Computed values

r2SCAN gives CeAsP [P4/nmm] (remark: doubtful: it includes the strain energy of another functional's geometry) an energy of formation of -1.14 eV per atom.
r2SCAN gives ordered Ga0.25Al0.75N [#8] (Cm order with 46% unlike pairs) an energy of formation of -1.44 eV per atom.
PET-OMat-S (machine-learned potential) gives TaNbSi2C4 [P3m1] (P3m1 order with 30% unlike pairs) an energy of formation of 0.07 eV per atom.
PET-MAD-S 1.6 (machine-learned potential) gives Ge2C3 [R3m] (remark: doubtful: it includes the strain energy of another functional's geometry) an energy of formation of 0.84 eV per atom.
r2SCAN gives SrAl2SnO6 [#123] an energy of formation of -2.49 eV per atom.
r2SCAN gives In2Ga2AlSb5 [C2221] an energy of formation of -0.22 eV per atom.
r2SCAN+rVV10 gives MgBi2SnO6 [#8] (remark: doubtful: it includes the strain energy of another functional's geometry) an energy of formation of -1.80 eV per atom.
PET-OMat-S (machine-learned potential) predicts that La3Ag [P63/mmc] has an energy of formation of -0.02 eV per atom.
MS2 gives beta-Si3N4 (started as P63) an energy of formation of -1.18 eV per atom. Measurements on it find a formation enthalpy of -828 kJ/mol, or -1.226 eV/atom (powder, 298.15 K, fluorine combustion calorimetry).
PBEsol predicts that TaVC2 [#123] has an energy of formation of -0.55 eV per atom.
PBE predicts that CaPbZr2O6 [#123] (remark: doubtful: it includes the strain energy of another functional's geometry) has an energy of formation of -2.77 eV per atom.
PBE+rVV10L gives AuNaTe4 [P2/c] (remark: doubtful: it includes the strain energy of another functional's geometry) an energy of formation of -0.22 eV per atom.
SevenNet-l3i5 (machine-learned potential) gives YInGaN3 [I4mm] an energy of formation of -0.41 eV per atom.
PET-OMAD-S (machine-learned potential) predicts that AgHgI2 [#156] has an energy of formation of -0.15 eV per atom.
PBEsol gives HfSnSi2O8 [#82] an energy of formation of -2.72 eV per atom.
PBEsol gives RbYF4 [R-3m] an energy of formation of -3.71 eV per atom.